{"compound": "Zn3CdSn8", "space_group": "No. 221", "method": "PBEsol", "volume [Å³ per atom]": 25.3}
{"compound": "Ag5In", "space_group": "No. 10", "method": "r²SCAN", "volume [Å³ per atom]": 18.0}
{"compound": "Zr2Rh2BiSb", "space_group": "P-4m2", "method": "r²SCAN", "volume [Å³ per atom]": 21.3}
{"compound": "TaMnCoAl", "space_group": "F-43m", "system": "at 1.5 GPa", "method": "r²SCAN", "volume [Å³ per atom]": 12.8}
{"compound": "Ga7N2P2As3", "space_group": "No. 160", "system": "+0.75% equibiaxial strain in (0001)", "method": "HSE06", "volume [Å³ per atom]": 19.0}
{"compound": "BaS2", "space_group": "Immm", "method": "N12", "volume [Å³ per atom]": 29.6, "lab value": "BaS2 (C2/c): volume = 29.04 Å³/atom (diffraction)"}
{"compound": "In2GaAsSb2", "space_group": "P-4m2", "system": "at 6 GPa", "method": "HISS", "volume [Å³ per atom]": 27.6}
{"compound": "Ag2ZnGeSe2Te2", "space_group": "No. 5", "method": "LDA", "volume [Å³ per atom]": 26.1}
{"compound": "TiIrMgAl", "space_group": "No. 216", "method": "rVV10", "volume [Å³ per atom]": 15.4}
{"compound": "BiSb5WO12", "space_group": "No. 1", "method": "PBEsol", "volume [Å³ per atom]": 15.2}
{"compound": "YRuSi", "space_group": "No. 129", "method": "PBEsol", "volume [Å³ per atom]": 18.7}
{"compound": "wurtzite-stannite MgCu2SiSe4", "system": "ε_[010] = +2.4%, uniaxial", "method": "MACE-MPA-0 (machine-learned potential)", "volume [Å³ per atom]": 22.8, "lab value": "unstrained MgCu2SiSe4 (Pmn21): volume = 21.98 Å³/atom (293 K, diffraction)"}
{"compound": "CsRb2InBr3Cl", "space_group": "No. 6", "system": "+1.6% equibiaxial strain in (001)", "method": "SevenNet-l3i5 (machine-learned potential)", "volume [Å³ per atom]": 42.7}
{"compound": "In5AlN3As3", "space_group": "P3m1", "method": "PET-OMat-S (machine-learned potential)", "volume [Å³ per atom]": 21.3}
{"compound": "Cd2YBiO6", "space_group": "No. 146", "method": "r²SCAN", "volume [Å³ per atom]": 13.9}
{"compound": "KF2", "space_group": "No. 166", "method": "PBEsol", "volume [Å³ per atom]": 20.8}
{"compound": "PtGeSi", "space_group": "No. 189", "method": "r²SCAN", "remark": "doubtful: it relaxed to a cell whose proportions differ from the given one's by over 8%", "volume [Å³ per atom]": 17.1}
{"compound": "CsRbMg2As2", "space_group": "P4mm", "method": "PBEsol", "volume [Å³ per atom]": 29.3}
{"compound": "In4PNSb2", "space_group": "No. 38", "method": "LDA", "volume [Å³ per atom]": 26.0}
{"compound": "Ga5PAs3Sb", "space_group": "No. 160", "method": "r²SCAN", "volume [Å³ per atom]": 23.4}
{"compound": "BaCd2O3", "space_group": "No. 71", "method": "MACE-MPA-0 (machine-learned potential)", "volume [Å³ per atom]": 16.3}
{"compound": "Zn2Pb2Bi3As", "space_group": "No. 5", "method": "LDA", "volume [Å³ per atom]": 31.3}
{"compound": "RbSc2Cl7", "space_group": "No. 65", "method": "r²SCAN", "volume [Å³ per atom]": 26.4}
{"compound": "TaNi", "space_group": "No. 123", "method": "HSE06", "volume [Å³ per atom]": 14.0}
{"compound": "CdHgBi2As2", "space_group": "Pm", "method": "r²SCAN", "volume [Å³ per atom]": 28.1}
{"compound": "rhombohedral boron nitride", "system": "ε_[11-20] = -1%, uniaxial", "method": "rev-vdW-DF2", "volume [Å³ per atom]": 8.8, "lab value": "unstrained BN (F-43m): volume = 5.91 Å³/atom (diffraction)"}
{"compound": "Mg2Cd2S3Te", "space_group": "No. 65", "method": "PBEsol+D3(BJ)", "volume [Å³ per atom]": 20.0}
{"compound": "Ni5AuSn6", "space_group": "R-3", "method": "r²SCAN", "volume [Å³ per atom]": 17.9}
{"compound": "Ti2IrRh3Sn2", "space_group": "C222", "method": "HSE06", "volume [Å³ per atom]": 15.4}
{"compound": "Ta3Cu2", "space_group": "No. 139", "method": "HSE06", "volume [Å³ per atom]": 15.7}
{"compound": "Mg2Cd3S4Se", "space_group": "No. 160", "system": "+1.5% equibiaxial strain in (10-10)", "method": "MACE-MPA-0 (machine-learned potential)", "volume [Å³ per atom]": 26.2}
{"compound": "TlInCl3", "space_group": "No. 146", "system": "+1.5% equibiaxial strain in (0001)", "method": "PBEsol", "volume [Å³ per atom]": 31.1}